1. Ca$_{4}$MgO$_{5}$ [R$\bar{3}$m]: HSE06 calculated least direct gap 5.99 eV
2. ZnVF4 [I41md]: HSE06 calculated least direct gap 2.57 eV
3. K$_{3}$VO$_{4}$ [P$\bar{1}$]: HSE06 calculated least direct gap 5.69 eV
4. Na2PdP2 [P21/c]: HSE06 calculated least direct gap 1.19 eV
5. Cu$_{3}$PtTe$_{2}$I$_{3}$ [P3m1]: HSE06 calculated least direct gap 1.02 eV
6. Te$_{2}$SO$_{7}$ [Pmn2$_{1}$]: HSE06 calculated least direct gap 5.01 eV
7. Co$_{2}$F$_{7}$ [P1]: r2SCAN calculated least direct gap 0.69 eV
8. ordered Sr$_{0.5}$Ca$_{0.5}$F$_{2}$ [R$\bar{3}$m]: r2SCAN calculated least direct gap 7.78 eV
9. Ni$_{9}$O$_{8}$F$_{2}$ [C2/m]: r2SCAN+U calculated least direct gap 3.42 eV
10. NbTe$_{2}$Cl$_{5}$ [P$\bar{1}$]: HSE06 calculated least direct gap 0.32 eV
11. NaAsS$_{2}$ [P2$_{1}$/c]: HSE06 calculated least direct gap 2.02 eV; vs lab value: band gap = 2.23 eV
12. K2MnVF6 [R-3]: HSE06 calculated least direct gap 3.58 eV
13. K$_{2}$SO$_{4}$ [C2/m]: PBE calculated least direct gap 4.94 eV
14. TmTaO4 [P2/c]: HSE06 (remark: 4f levels left out) calculated least direct gap 6.30 eV
15. GaAl$_{2}$TeBr$_{5}$ [Pm]: HSEsol calculated least direct gap 4.10 eV, calculated band gap with spin-orbit coupling 4.01 eV, density 3.50 g/cm³, energy above competing phases 71 meV/atom
16. Ag$_{2}$ZrCl$_{6}$ [P$\bar{3}$1c]: HSE06 calculated least direct gap 3.42 eV
17. ZrBrCl [Pnma]: HSE06 calculated least direct gap 1.07 eV
18. chalcopyrite AgAlS2 [I-42d]: HSE06 calculated least direct gap 3.16 eV; vs lab value: band gap = 3.19 eV (single crystal, 300 K, thermoreflectance)
19. claudetite (As$_{2}$O$_{3}$) [P2$_{1}$/c]: HSE06 calculated least direct gap 5.23 eV; vs lab value: band gap = 4.0 eV (monoclinic)
20. SrIBr [P3m1]: HSE06 calculated least direct gap 5.13 eV; vs lab value: SrIBr (Pnma): optical gap = 5.7 eV (78 K)
21. CsNi(CN)$_{2}$Cl [I4/mmm]: r2SCAN calculated least direct gap 2.25 eV
22. SrThF$_{6}$ [C2/m]: HSE06 calculated least direct gap 9.01 eV
23. Rb2KInF6 [P42/mmc]: r2SCAN calculated least direct gap 5.83 eV
24. LiGaH4 [Cc]: HSE06 calculated least direct gap 6.86 eV
25. MoB$_{2}$O$_{6}$ [P2]: HSE06 calculated least direct gap 4.01 eV
26. Li$_{3}$YCl$_{6}$ [R3]: r2SCAN calculated least direct gap 5.71 eV
27. La2OSe2 [P21/c]: HSE06 calculated least direct gap 3.01 eV, density 6.10 g/cm³, energy above competing phases -1 meV/atom
28. Sr$_{3}$CdTa$_{8}$O$_{24}$ [Pm]: HSE06 calculated least direct gap 4.87 eV, calculated band gap with spin-orbit coupling 4.84 eV, density 7.82 g/cm³, energy above competing phases 9 meV/atom
29. AgIO4 [I41/a]: HSE06 calculated least direct gap 1.96 eV
30. tetragonal TlSe [I4/mcm]: HSE06 calculated least direct gap 1.29 eV, density 7.95 g/cm³; vs lab value: smallest direct gap = 1.05 eV (along c, polarised optical measurement), density = 8.15 g/cm³ (tetragonal)
31. TlBiOF$_{2}$ [P4/nmm]: HSE06 calculated least direct gap 4.31 eV
32. ordered Cs$_{0.5}$Rb$_{1.5}$Se [P$\bar{4}$m2]: HSE06 calculated least direct gap 2.64 eV